| Crystal | Symmetry | Case | observed | Theory | Remark | Result |
|---|---|---|---|---|---|---|
| Al2O3 | R3m | -2% biaxial strain in the (0001) plane | - | PET-OMAD-S (machine-learned potential) | - | lowest optical phonon frequency at Γ (imaginary shown as negative) 230.7 cm-1 |
| ordered CdS0.5Se0.5 | I2_12_12_1 | -2% biaxial strain in the (001) plane | - | r2SCAN meta-GGA | - | CBM effective mass 0.12 mₑ |
| Ag | R-3m | - | Ag (Fm-3m): volume 16.87 Å³/atom (diffraction) | GGA-PBEsol | - | volume per atom 17 Å³ per atom |
| Ru2VSr3O9 | P6_3/mmc | - | - | PBE+U | - | enthalpy of formation -2.5 eV/atom |
| WP | P6_3/mmc | - | - | r2SCAN meta-GGA | - | enthalpy of formation -0.3 eV/atom |
| WSe3 | P4/mbm | +0.75% biaxial strain in the (001) plane | - | HSE06@PBE | - | computed E_g 0.9 eV |
| AlGa2ScO6 | R3 | - | - | SevenNet-l3i5+D3(BJ) (machine-learned potential) | - | lowest optical phonon frequency at Γ (imaginary shown as negative) 166.8 cm-1 |
| Mg4H7F | Amm2 | - | - | GGA-PBEsol | - | lowest optical phonon frequency at Γ (imaginary shown as negative) 128.0 cm-1; orientationally averaged electronic relative permittivity ε_r,∞ 3.654; n_∞ (orientational average) 1.911 |
| ordered Si0.5Ge0.5 | Pmma | +2.4% biaxial strain in the (100) plane | Si0.5Ge0.5 (alloy, amorphous): optical gap 1.43 eV (film, hydrogenated a-Si,Ge:H, about 50 at.% Ge, magnetron sputtered, Tauc plot) | r²SCAN+rVV10 | - | computed E_g 0.4 eV |
| CaSrSn2O6 | Fm-3m | - | - | RPBE | doubtful: it includes the strain energy of another functional's geometry | enthalpy of formation -1.9 eV/atom |
| Sc2LaS4I | P4/mmm | - | - | GGA-PBE | - | bulk modulus B_0 52 GPa |
| BaSrTi2O6 | P4/mmm | at 3 GPa | - | rigid-ion Morse (force field) | - | volume per atom 12 Å³ per atom |